Calculated properties

crystal  space group  system  method  remark  result  expt.
Au2 Ba1 Sn1 Sr1  #8  -  N12  -  density of states within about 0.4 eV of the Fermi energy 0.400 states/eV per atom  -
Al1 N3 Ti4  #194  +1% biaxial strain in the (10-10) plane  MACE-MPA-0 (machine-learned potential)  -  elastic strain energy 3.157 meV atom⁻¹; average in-plane stress (tensile positive) 4.365 GPa  -
Co1 Si2 Ti1 Zr1  #119  -  DFT-PBEsol  without LO-TO splitting  ω_max(Γ) 506 1/cm  -
Ag2 Co1 Cu3 Sn2  #6  -  DFT (r2SCAN)  -  cell volume per atom 15 A^3/atom  -
Au2 Mg1  #194  -  EAM (force field)  -  frequency of the lowest Γ-point optical mode (negative values denote imaginary frequencies) -65.79 1/cm  -
MoSn2S2Se4  C2/m  -  r²SCAN+rVV10  -  cell volume per atom 24 A^3/atom  -
Ag3 N1 O3 Se1  #161  +1.5% uniaxial strain along [1-100], other dimensions held  DFT (r2SCAN)  -  electron band mass 0.47 m_0  -
Ba2SrSb2  P-3m1  -  PET-OMat-S (machine-learned potential)  -  formation energy from the elements -1.0 eV per atom  -
C6H3I3  #19  at 1.5 GPa  PET-MAD-S 1.6+D3(BJ) (machine-learned potential)  -  cell volume per atom 17 A^3/atom  C6H3I3 (P212121) at ambient pressure: volume 18.62 Å³/atom (161 K, diffraction)
In2 S1 Sn1  #122  +3% biaxial strain in the (001) plane  GAM  -  cell volume per atom 36 A^3/atom  -
LuPt5As  P4/mmm  -  PET-OMat-S (machine-learned potential)  -  cell volume per atom 17 A^3/atom  -
Cu1 In1 Mn2 S4  #121  on the lattice of CuMn2InSe4  DFT (r2SCAN)  doubtful  harmonic mean of the directional hole effective masses 2.407 m_0  -
Mn4 W1  #87  -  MACE-MPA-0 (machine-learned potential)  doubtful: it relaxed to a cell whose proportions differ from the given one's by over 8%  c44 91.25 GPa; Poisson's ratio νH in the Hill approximation 0.309; longitudinal wave velocity of the polycrystalline aggregate 4.450 km s⁻¹; isotropic aggregate VS 2.337 km s⁻¹; Debye temperature ΘD from the average sound velocity 337.7 K  -
Cs1 Se2 Sm1  #166  -  hybrid DFT (HSE06)  -  density of states within about 0.2 eV of the Fermi energy 0.742 states/eV per atom; spin polarisation in the vicinity of the Fermi level 99.00 %; maximum local spin moment 5.412 μB  -
Co9 Ga2 Zn1  #123  -  LDA (VWN)  -  net magnetic moment μ 1.0 Bohr magnetons per atom  -
CaMg3Hf4Co6  Pm  -  DFT-PBEsol  -  formation energy from the elements 0.0 eV per atom  -
Ba1 Cu2 Ga1  #166  -  r²SCAN+D3(BJ)  -  density of states within about 0.2 eV of the Fermi energy 0.477 states/eV per atom; Fermi velocity averaged over the Fermi surface 6.014 10⁵ m/s  -
SrLi4Ge3  P4/mmm  -  DFT (LDA)  -  density of states within about 0.2 eV of the Fermi energy 0.460 states/eV per atom  -
ordered Hf0.5Ti0.5VGe  #65  -  PET-OMAD-S (machine-learned potential)  -  cell volume per atom 15 A^3/atom  -
SiAl2C  R-3m  -  hybrid DFT (HSE06)  -  calculated VBM–CBM gap 0.0 eV  -
Ag1 Bi2  #164  -  hybrid DFT (HSE06)  -  density of states within about 0.2 eV of the Fermi energy 0.438 states/eV per atom; Fermi velocity averaged over the Fermi surface 8.766 10⁵ m/s  -
Co4 Cu5 Ni1  #156  -  MACE-MPA-0 (machine-learned potential)  -  frequency of the lowest Γ-point optical mode (negative values denote imaginary frequencies) 35.59 1/cm  -
monoclinic Cr5Te8  -  -  MACE-MPA-0 (machine-learned potential)  -  cell volume per atom 26 A^3/atom  -
S6 Sn1 Ta1 Ti1  #146  +1.6% biaxial strain in the (0001) plane, other dimensions held  HSE06+D3(BJ)  -  calculated VBM–CBM gap 0.0 eV  -